Simulation summary

Q: What does HSE06 hybrid DFT give for Be5Te3Se2 (I-4m2, #119)?
A: The theoretical energy gap is 2.6 eV.

Q: What does HSE06 hybrid DFT give for CsUVO6 (P21/c, #14)?
A: The theoretical energy gap is 3.9 eV.

Q: What does r2SCAN meta-GGA give for ZrTaSb (I4/mmm)?
A: The theoretical energy gap is 0.0 eV.

Q: What does r2SCAN meta-GGA give for Mn2Ga3 (I4/mmm, #139)?
A: The theoretical energy gap is 0.0 eV.

Q: What does HSE06 hybrid DFT give for LaNb7O12 (P21/c, #14)?
A: The theoretical energy gap is 1.2 eV.

Q: What does HSE06 hybrid DFT give for CaDy2Te4 (P2/m, #10) (remark: 4f levels left out)?
A: The theoretical energy gap is 1.1 eV.

Task: estimate the GW (G0W0 from r²SCAN) result for ZrSnO4 (Cmmm, #65) (start: r²SCAN).
Answer: theoretical energy gap 4.3 eV

Task: estimate the HSE06+D3 result for NbSe7F48 (R-3, #148).
Answer: theoretical energy gap 1.0 eV

Task: estimate the an optimally tuned hybrid with spin-orbit coupling result for GaAl2Te3 (C2/m, #12).
Answer: theoretical energy gap 2.5 eV

Task: estimate the HSE06+D3 result for chalcopyrite AgAlSe2 (I-42d, #122).
Answer: theoretical energy gap 2.4 eV
When it is measured, the band gap is 2.55 eV (chalcopyrite).

Q: What does HSE06 hybrid DFT give for Sn3O4 (P21/c)?
A: The theoretical energy gap is 2.8 eV.
Measurements on Sn3O4 (P21/c) find a band gap of 2.61 eV (nanostructure, diffuse reflectance).

Q: What does HSE06 hybrid DFT give for ScNbO4 (P21/c, #14)?
A: The theoretical energy gap is 5.0 eV.
Experiment gives ScNbO4 (monoclinic wolframite-type, P2/c) a band gap of 4.8 eV (powder, UV-vis diffuse reflectance).

Q: What does HSE06 hybrid DFT give for Ba3Er2O5Cl2 (I4/mmm, #139) (remark: 4f levels left out)?
A: The theoretical energy gap is 5.2 eV.

Task: estimate the r²SCAN+U result for Ni16ZrSi15O48 (P1, #1).
Answer: theoretical energy gap 3.7 eV

Task: estimate the HSE06 hybrid DFT result for TlAg2AlTe4 (I-4, #82).
Answer: theoretical energy gap 0.9 eV

Q: What does r²SCAN+rVV10 give for InSb3Se6 (P21/m, #11)?
A: The theoretical energy gap is 0.6 eV.

Q: What does HSE06 hybrid DFT give for RbLuSe2 (R-3m, #166)?
A: The theoretical energy gap is 2.8 eV.

Task: estimate the HSE06 hybrid DFT result for Ca12CrV7O32 (P1, #1).
Answer: theoretical energy gap 2.6 eV

Q: What does HSE06 hybrid DFT give for CsHgTe (Immm)?
A: The theoretical energy gap is 1.0 eV.

Task: estimate the r²SCAN+rVV10 result for MgHgTe2 (R3m).
Answer: theoretical energy gap 0.6 eV

Q: What does HSE06+D3 give for B4 MgS?
A: The theoretical energy gap is 4.7 eV.

Q: What does HSE06 hybrid DFT give for BaGd2NiO5 (Immm)?
A: The theoretical energy gap is 3.6 eV.

Task: estimate the HSE06 hybrid DFT result for BaS3 (P-421m, #113).
Answer: theoretical energy gap 2.5 eV
Experimentally, BaS3 (P-421m) has a band gap of 2.51 eV (nanostructure, diffuse reflectance).

Task: estimate the r2SCAN meta-GGA result for Li2PtAl (F-43m).
Answer: theoretical energy gap 0.0 eV